Calculated properties

Q: What does r²SCAN give for MoAs$_{4}$ (C2/c, #15)?
A: The formation energy is -0.09 eV/atom.

Task: estimate the r²SCAN result for K2TcO4 (I4/mmm).
Answer: formation energy -1.77 eV/atom

Task: estimate the r²SCAN result for Na$_{4}$FeO$_{3}$ (Cm, #8).
Answer: formation energy -1.41 eV/atom
As measured, Na4FeO3 (Cc) has a formation enthalpy of -1206 kJ/mol (298 K, acid solution calorimetry).

Q: What does r2SCAN+U+rVV10 give for Tl$_{2}$CoVCl$_{6}$ (Pc, #7)?
A: The formation energy is -1.28 eV/atom.

Q: What does r2SCAN+rVV10 give for RbTlPbS$_{2}$ (P2$_{1}$/m, #11)?
A: The formation energy is -0.81 eV/atom.

Q: What does r²SCAN give for RaV$_{2}$H$_{6}$ (Fd$\bar{3}$m, #227)?
A: The formation energy is -0.41 eV/atom.

Task: estimate the r²SCAN result for RbCaZrF$_{7}$ (Cmcm, #63).
Answer: formation energy -3.96 eV/atom

Task: estimate the PBE result for dirubidium carbonate (Rb$_{2}$CO$_{3}$) (C2/c, #15).
Answer: formation energy -1.74 eV/atom
As measured, Rb2CO3 (P21/c) has a formation enthalpy of -1179 kJ/mol (298 K).

Task: estimate the r²SCAN result for Mg$_{2}$I$_{2}$O$_{9}$ (P1, #1).
Answer: formation energy -0.99 eV/atom

Task: estimate the r²SCAN result for CsLiFeS$_{2}$ (C2/m, #12).
Answer: formation energy -1.17 eV/atom

Task: estimate the PBE result for NiRuF6 (R-3).
Answer: formation energy -1.72 eV/atom

Q: What does r²SCAN give for V$_{3}$BC (Cmcm, #63)?
A: The formation energy is -0.67 eV/atom.

Task: estimate the r²SCAN result for Sr$_{3}$HfNb$_{2}$O$_{9}$ (C2/c, #15).
Answer: formation energy -3.25 eV/atom

Q: What does r2SCAN+rVV10 give for MgPdTe (F$\bar{4}$3m, #216)?
A: The formation energy is -0.73 eV/atom.

Task: estimate the PBE result for divanadium nitride (V$_{2}$N) (Pnnm, #58).
Answer: formation energy -0.96 eV/atom
Experimentally, V2N (P-31m) has a formation enthalpy of -264.5 kJ/mol (298 K).

Q: What does r²SCAN give for wolfram (W) (Im$\bar{3}$m, #229)?
A: The formation energy is 0.00 eV/atom.

Q: What does r²SCAN give for NaCrTe$_{2}$ (P$\bar{3}$m1, #164)?
A: The formation energy is -0.77 eV/atom.

Task: estimate the r²SCAN result for Ti2MnSi6 (C222).
Answer: formation energy -0.37 eV/atom

Task: estimate the r²SCAN result for Mn$_{4}$Fe$_{2}$Si$_{2}$B (Amm2, #38).
Answer: formation energy -0.32 eV/atom

Q: What does r2SCAN+U+rVV10 give for GaWCl$_{6}$ (P2$_{1}$/m, #11)?
A: The formation energy is -1.16 eV/atom.

Task: estimate the r2SCAN+U result for K$_{2}$Fe$_{2}$MoO$_{5}$ (C2, #5).
Answer: formation energy -1.63 eV/atom

Task: estimate the vdW-DF-cx result for TeSe$_{2}$ (P$\bar{3}$m1, #164).
Answer: formation energy -0.03 eV/atom

Task: estimate the PBE result for CaUAu$_{4}$Ga$_{4}$ (P4mm, #99).
Answer: formation energy -0.40 eV/atom

Q: What does r²SCAN give for La2ZnAs4 (P-4m2)?
A: The formation energy is -1.08 eV/atom.